orthorhombic LiBiSeTe(100) surface (space group Pmn2₁, no. 31), 8.9 Å film
functional: PBEsol
calculated smallest direct gap: 0.669 eV

trigonal HgZnS₂(112̄0) surface (space group P3m1, no. 156), 3.9 Å film
functional: HSE06@PBE
calculated smallest direct gap: 3.241 eV

TaVO5 (space group P21/m), sheet, 2 layers
functional: HSE06
calculated smallest direct gap: 3.700 eV

CsCl-type KCl(110) surface, 7.9 Å film
functional: r2SCAN+D4
calculated smallest direct gap: 5.008 eV
observed: bulk KCl (NaCl structure, Fm-3m): band gap 8.5 eV (approximate value)

tetragonal PbSbO₂Br(100) surface (space group I4mm, no. 107), 3.9 Å film
functional: HSE06
calculated smallest direct gap: 3.517 eV
observed: bulk PbSbO2Br (alloy, I4/mmm): band gap 2.67 eV (UV/Vis diffuse reflectance)

w-BN(112̄0) surface, 6.4 Å film
functional: HSE06@PBE
calculated smallest direct gap: 5.491 eV
observed: BN (hexagonal (h-BN), P63/mmc): smallest direct gap 6.4 eV (film, 300 K, photocurrent spectroscopy)

TiGeO4 (space group Cmmm), (010) surface, 9.6 Å film
functional: PBE0
calculated smallest direct gap: 3.105 eV

monoclinic SnGe₂STe₂ (space group Cm, no. 8)
functional: HSE06@PBE
calculated smallest direct gap: 0.920 eV

CaZn2P2 (space group P-3m1), (11-20) surface, 6.0 Å film
functional: PBEsol
calculated smallest direct gap: 0.862 eV

cubic BAs(110) surface, 15.3 Å film
functional: HSE06@PBE
calculated smallest direct gap: 2.297 eV
observed: bulk BAs (zinc blende, F-43m): smallest direct gap 4.12 eV (300 K, spectroscopic ellipsometry)

orthorhombic tridymite (SiO₂) (space group C222₁, no. 20), (110) face, 13.2 Å film
functional: HSE06@PBE
calculated smallest direct gap: 3.480 eV
observed: bulk SiO2 (P42/mnm): optical gap 8.75 eV (single crystal, 290 K, optical absorption threshold)

Ga2AlPAs2 (space group I-4m2), (100) surface, 5.9 Å film
functional: HSE06@PBE
calculated smallest direct gap: 1.323 eV

monoclinic GaAlB₂N₄ (space group Cm, no. 8)
functional: PBE0@PBE
calculated smallest direct gap: 6.084 eV

gamma-InSe, two-dimensional (2D) nanosheet, 2 layers
functional: PBE0@PBE
calculated smallest direct gap: 2.312 eV
observed: bulk InSe (rhombohedral, R3m): smallest direct gap 1.35 eV

wurtzite SiGe (space group P63mc), (10-10) surface, 16.9 Å film, hydrogen-capped
functional: r2SCAN
calculated smallest direct gap: 0.860 eV

orthorhombic HfSiO₄(010) surface (space group Cmmm, no. 65), 9.8 Å film
functional: PBEsol
calculated smallest direct gap: 1.155 eV